Computed values

cubic perovskite SrSiO₃ | r2SCAN0 | mean atomic volume 9.6 Å³ per atom [observed: SrSiO3 (C2/c): volume = 14.92 Å³/atom (293 K, diffraction)]
PdPtSi (P-62m) | r2SCAN meta-GGA | mean atomic volume 14.4 Å³ per atom
NaTlSb₄ (C2) | r2SCAN+rVV10 | mean atomic volume 31.6 Å³ per atom
PbSn₂GeTe₄ (Cm) | r2SCAN+rVV10 | mean atomic volume 31.4 Å³ per atom
Mg3Rh4Al (I41/amd) | r2SCAN meta-GGA | mean atomic volume 14.3 Å³ per atom
BeAl2Ta2O9 (R-3c) | HSE06 hybrid DFT | mean atomic volume 9.6 Å³ per atom
LiBa₂GaP₂H₂ (P-4m2) | r2SCAN meta-GGA | mean atomic volume 20.3 Å³ per atom
AlSi₂C₂N (P6₃mc) | r2SCAN meta-GGA | mean atomic volume 10.4 Å³ per atom
YTiGe (I4/mmm) | DFT-LDA | mean atomic volume 19.6 Å³ per atom [observed: volume = 20.85 Å³/atom (diffraction)]
KCOF3 (P-3m1) | r2SCAN+rVV10 | mean atomic volume 15.9 Å³ per atom
SO₂ (Aea2) | rev-vdW-DF2 | mean atomic volume 17.8 Å³ per atom [observed: volume = 18.45 Å³/atom (143 K, diffraction)]
Y₂AsN₃ (Cm) | r2SCAN meta-GGA | mean atomic volume 14.3 Å³ per atom
Cr₂SiTe₄ (Fd-3m) | r2SCAN meta-GGA | mean atomic volume 27.3 Å³ per atom
Pd₅BH₄ (I4/m) | r2SCAN meta-GGA | mean atomic volume 9.3 Å³ per atom
wurtzite AlSb (P6₃mc) | r2SCAN+rVV10 | mean atomic volume 29.2 Å³ per atom [observed: AlSb (F-43m): volume = 28.86 Å³/atom (diffraction)]
Li5Ag3Ti4O12 (C2/m) | HSE06 hybrid DFT | mean atomic volume 10.5 Å³ per atom